Computed values

orthorhombic ordered Mg0.2Cd0.8Te (space group Imm2, No. 44) / PBE0 / computed band gap Eg: 2.35 eV
triclinic LaSeO3F (space group P-1, No. 2), ε_[001] = -1.5%, uniaxial / GW (G0W0@r²SCAN) / computed band gap Eg: 6.91 eV
zinc-blende InSb (space group F-43m), -2% uniaxial strain along [110] / LAK / E_strain: 2.822 meV atom⁻¹ / stress along the uniaxial loading direction (positive for tension): -1.130 GPa
trigonal Pd3PtAg2S6 (space group P-3m1, No. 164) / r²SCAN+SOC (remark: doubtful) / directional harmonic mean hole mass ⟨1/mh*⟩⁻¹: 0.908 mₑ
Hf2Zr2CN3 (space group Cmmm) / GAM / computed band gap Eg: 0.00 eV
InGa2As3 (space group C222) / GGA-PBEsol / lowest zone-centre optic mode frequency (negative when imaginary): 55.31 1/cm / direction-averaged lattice contribution to the thermal conductivity at 300 K: 15.61 W m-1 K-1 / lattice thermal conductivity (κxx + κyy + κzz)/3 at 300 K with one isotope per element: 15.69 W m-1 K-1
tetragonal Rh3CuAl2 (space group P4/mmm, No. 123) / HSE06 / formation energy from the elements: -0.94 eV per atom
K4H4TeS3 (space group P1) / PBE0 / computed direct band gap: 3.100 eV
monoclinic TeSe2 (space group C2, No. 5), ε_[010] = -3%, uniaxial / HSE06+D3 (remark: doubtful: the cell may not be fully relaxed) / atomic volume: 30.0 Å³/atom
hexagonal AgAlS2 (space group P63/mmc, No. 194) / r²SCAN / ε(0): 9.4
orthorhombic LaBiAl2O6 (space group Imm2, No. 44), ε_[100] = -3%, uniaxial / GGA-PBEsol / atomic volume: 10.6 Å³/atom
cubic MgTi2O4 (space group Fd-3m, No. 227), (110) biaxial strain, ε = +3% / r²SCAN+rVV10 / electronic density of states near the Fermi level (within about 0.4 eV): 0.624 states/eV per atom
GeSi3C3Sn (space group R3m) / HSE06 / electronic density of states near the Fermi level (within about 0.2 eV): 0.097 states/eV per atom
C16 Zr2Ni (space group I4/mcm, No. 140) / HSE12s / atomic volume: 18.3 Å³/atom; vs experiment: volume 18.47 Å³/atom (diffraction)
NbWTiC3 (space group Cm) / WC / electronic density of states near the Fermi level (within about 0.2 eV): 0.646 states/eV per atom
rhombohedral Mg2RuGa3 (space group R-3m, No. 166), (0001) biaxial strain, ε = -2% / r²SCAN / lowest zone-centre optic mode frequency (negative when imaginary): 58.37 1/cm